{"compound": "KVWBr6", "space_group": "P312, #149", "method": "r2SCAN+U", "remark": "the magnetic order is undecided", "largest atomic magnetic moment [Bohr magnetons]": 2.61, "net magnetization [T]": 0.24, "lowest energy among non-FM spin configurations, referenced to FM [meV per magnetic atom]": -0.1}
{"compound": "Li3VH6", "space_group": "R-3, #148", "method": "DFT-r2SCAN", "largest atomic magnetic moment [Bohr magnetons]": 1.28, "net magnetization [T]": 0.00, "lowest energy among non-FM spin configurations, referenced to FM [meV per magnetic atom]": -2}
{"compound": "Pr4Mn3GeO12", "space_group": "P-1", "method": "DFT-HSE06", "remark": "4f moments left out", "largest atomic magnetic moment [Bohr magnetons]": 4.12, "net magnetization [T]": 0.62, "lowest energy among non-FM spin configurations, referenced to FM [meV per magnetic atom]": 4}
{"compound": "ZnCo2MnO4", "space_group": "Pmn21, #31", "method": "r2SCAN+U+rVV10", "largest atomic magnetic moment [Bohr magnetons]": 3.98, "net magnetization [T]": 0.12, "lowest energy among non-FM spin configurations, referenced to FM [meV per magnetic atom]": -83}
{"compound": "double perovskite Ca2FeMoO6", "observed": "ordered moment 4 μB (for Fe, neutron diffraction), saturation moment per atom 0.37 μB (monoclinic double perovskite, ceramic, SQUID magnetometry)", "method": "DFT-PBE", "largest atomic magnetic moment [Bohr magnetons]": 3.49, "net magnetization [T]": 0.40, "abs(P(E_F)) [%]": 100, "lowest energy among non-FM spin configurations, referenced to FM [meV per magnetic atom]": 54}
{"compound": "Fe2RhSi", "space_group": "F-43m, #216", "method": "DFT-r2SCAN", "largest atomic magnetic moment [Bohr magnetons]": 3.02, "net magnetization [T]": 1.24, "abs(P(E_F)) [%]": 32, "lowest energy among non-FM spin configurations, referenced to FM [meV per magnetic atom]": 84}
{"compound": "Na3Fe2O6", "space_group": "P1, #1", "method": "DFT-r2SCAN", "remark": "the magnetic order is undecided", "largest atomic magnetic moment [Bohr magnetons]": 3.03, "net magnetization [T]": 0.09, "lowest energy among non-FM spin configurations, referenced to FM [meV per magnetic atom]": -68}
{"compound": "NaMn6Ge6", "space_group": "P6/mmm, #191", "method": "DFT-r2SCAN", "remark": "the magnetic order is undecided", "largest atomic magnetic moment [Bohr magnetons]": 2.66, "net magnetization [T]": 0.00, "abs(P(E_F)) [%]": 0.0, "lowest energy among non-FM spin configurations, referenced to FM [meV per magnetic atom]": -2}
{"compound": "Rb2MnPdCl6", "space_group": "P4/mmm", "method": "r2SCAN+U", "largest atomic magnetic moment [Bohr magnetons]": 4.43, "net magnetization [T]": 0.00, "abs(P(E_F)) [%]": 0.0, "lowest energy among non-FM spin configurations, referenced to FM [meV per magnetic atom]": -63}
{"compound": "CsMn3ZnSb3", "space_group": "Pma2, #28", "method": "DFT-r2SCAN", "largest atomic magnetic moment [Bohr magnetons]": 4.19, "net magnetization [T]": 0.00, "lowest energy among non-FM spin configurations, referenced to FM [meV per magnetic atom]": -273}
{"compound": "CuFeS2", "space_group": "I-42d", "observed": "ordered moment 3.85 μB (chalcopyrite, tetragonal, for Fe, powder neutron diffraction)", "method": "r2SCANh", "largest atomic magnetic moment [Bohr magnetons]": 3.59, "net magnetization [T]": 0.00}
{"compound": "Al3CrO6", "space_group": "R-3, #148", "method": "r2SCAN+U", "largest atomic magnetic moment [Bohr magnetons]": 2.39, "net magnetization [T]": 0.00, "lowest energy among non-FM spin configurations, referenced to FM [meV per magnetic atom]": -97}
{"compound": "cesium chromium trichloride", "space_group": "I4/mcm, #140", "observed": "CsCrCl3 (phase not stated): ordered moment 3.2 μB (for Cr, neutron diffraction)", "method": "r2SCAN+U+rVV10", "largest atomic magnetic moment [Bohr magnetons]": 3.47, "net magnetization [T]": 0.36, "lowest energy among non-FM spin configurations, referenced to FM [meV per magnetic atom]": 4}
{"compound": "CrTiTaO6", "space_group": "P42nm", "method": "DFT-PBE", "largest atomic magnetic moment [Bohr magnetons]": 2.32, "net magnetization [T]": 0.00, "lowest energy among non-FM spin configurations, referenced to FM [meV per magnetic atom]": -7}
{"compound": "chromium trichloride", "space_group": "P63/mcm, #193", "observed": "CrCl3 (hexagonal): ordered moment 2.7 μB (for Cr, neutron diffraction); CrCl3 (phase not stated): saturation magnetisation 0.388 T", "method": "r2SCAN+U", "largest atomic magnetic moment [Bohr magnetons]": 2.70, "net magnetization [T]": 0.00, "lowest energy among non-FM spin configurations, referenced to FM [meV per magnetic atom]": -45}
{"compound": "Cs4Ni3PtO8", "space_group": "Cm, #8", "method": "DFT-r2SCAN", "remark": "the magnetic order is undecided", "largest atomic magnetic moment [Bohr magnetons]": 0.68, "net magnetization [T]": 0.00, "lowest energy among non-FM spin configurations, referenced to FM [meV per magnetic atom]": -1}
{"compound": "TlFeO3", "space_group": "Pnma, #62", "method": "r2SCAN+U", "largest atomic magnetic moment [Bohr magnetons]": 3.96, "net magnetization [T]": 0.00, "lowest energy among non-FM spin configurations, referenced to FM [meV per magnetic atom]": -189}
{"compound": "MnF3", "space_group": "C2221", "observed": "MnF3 (monoclinic, C2/c): ordered moment 4 μB (for Mn, 4.2 K)", "method": "r2SCAN+U", "largest atomic magnetic moment [Bohr magnetons]": 3.31, "net magnetization [T]": 0.99, "lowest energy among non-FM spin configurations, referenced to FM [meV per magnetic atom]": 6}
{"compound": "SrCo2Ga2", "space_group": "I4/mmm", "method": "DFT-r2SCAN", "largest atomic magnetic moment [Bohr magnetons]": 1.32, "net magnetization [T]": 0.00, "abs(P(E_F)) [%]": 0.0, "lowest energy among non-FM spin configurations, referenced to FM [meV per magnetic atom]": -69}
{"compound": "AgCrTiS4", "space_group": "I212121, #24", "method": "DFT-r2SCAN", "largest atomic magnetic moment [Bohr magnetons]": 2.76, "net magnetization [T]": 0.00, "lowest energy among non-FM spin configurations, referenced to FM [meV per magnetic atom]": -6}
{"compound": "vanadium tetrafluoride", "space_group": "Cmce, #64", "method": "r2SCAN+U+rVV10", "largest atomic magnetic moment [Bohr magnetons]": 0.75, "net magnetization [T]": 0.00, "lowest energy among non-FM spin configurations, referenced to FM [meV per magnetic atom]": -11}
{"compound": "CdI2-type manganese iodide", "observed": "ordered moment 4.6 μB (hexagonal, for Mn, neutron diffraction)", "method": "r2SCAN+rVV10", "largest atomic magnetic moment [Bohr magnetons]": 4.54, "net magnetization [T]": 0.00, "lowest energy among non-FM spin configurations, referenced to FM [meV per magnetic atom]": -4}
{"compound": "LaCrMoO6", "space_group": "C2/c, #15", "method": "r2SCAN+U", "largest atomic magnetic moment [Bohr magnetons]": 2.29, "net magnetization [T]": 0.00, "lowest energy among non-FM spin configurations, referenced to FM [meV per magnetic atom]": -47.7}
{"compound": "LaAcTi2O6", "space_group": "R32, #155", "method": "DFT-r2SCAN", "largest atomic magnetic moment [Bohr magnetons]": 0.63, "net magnetization [T]": 0.18, "abs(P(E_F)) [%]": 99, "lowest energy among non-FM spin configurations, referenced to FM [meV per magnetic atom]": 4}
{"compound": "YNi5", "space_group": "P6/mmm, #191", "method": "r2SCAN+rVV10", "largest atomic magnetic moment [Bohr magnetons]": 0.51, "net magnetization [T]": 0.28, "abs(P(E_F)) [%]": 51, "lowest energy among non-FM spin configurations, referenced to FM [meV per magnetic atom]": 27}
{"compound": "Cu3Mn4ThO12", "space_group": "Im-3, #204", "observed": "saturation moment per atom 0.47 μB (perovskite-like, powder, neutron diffraction)", "method": "PBE+U", "largest atomic magnetic moment [Bohr magnetons]": 3.25, "net magnetization [T]": 0.62, "abs(P(E_F)) [%]": 33, "lowest energy among non-FM spin configurations, referenced to FM [meV per magnetic atom]": 34}
{"compound": "AcCmTl2Po4", "space_group": "I-4m2, #119", "method": "DFT-r2SCAN", "largest atomic magnetic moment [Bohr magnetons]": 6.91, "net magnetization [T]": 0.00, "lowest energy among non-FM spin configurations, referenced to FM [meV per magnetic atom]": -5.6}
{"compound": "dicalcium cuprate", "space_group": "Immm, #71", "observed": "ordered moment 0.09 μB (quasi one-dimensional corner-sharing Cu-O chain structure, single crystal, for Cu, zero-field muon spin relaxation)", "method": "r2SCAN+rVV10", "largest atomic magnetic moment [Bohr magnetons]": 0.48, "net magnetization [T]": 0.00, "lowest energy among non-FM spin configurations, referenced to FM [meV per magnetic atom]": -85}
{"compound": "Mn2O3", "space_group": "C2/c", "observed": "Mn2O3 (Pbca): ordered moment 3.1 μB (for Mn, 2 K, neutron powder diffraction)", "method": "r2SCAN+U", "largest atomic magnetic moment [Bohr magnetons]": 3.43, "net magnetization [T]": 1.76, "lowest energy among non-FM spin configurations, referenced to FM [meV per magnetic atom]": 4}
{"compound": "CuFeF5", "space_group": "P2/m, #10", "method": "DFT-PBE", "largest atomic magnetic moment [Bohr magnetons]": 3.78, "net magnetization [T]": 0.43, "lowest energy among non-FM spin configurations, referenced to FM [meV per magnetic atom]": 27}
{"compound": "Fe2SiO4F2", "space_group": "C2, #5", "method": "DFT-PBE", "largest atomic magnetic moment [Bohr magnetons]": 3.48, "net magnetization [T]": 0.00, "lowest energy among non-FM spin configurations, referenced to FM [meV per magnetic atom]": -130}
{"compound": "rhodium hexafluoride", "space_group": "R-3, #148", "method": "DFT-r2SCAN", "largest atomic magnetic moment [Bohr magnetons]": 1.32, "net magnetization [T]": 0.00, "lowest energy among non-FM spin configurations, referenced to FM [meV per magnetic atom]": -7}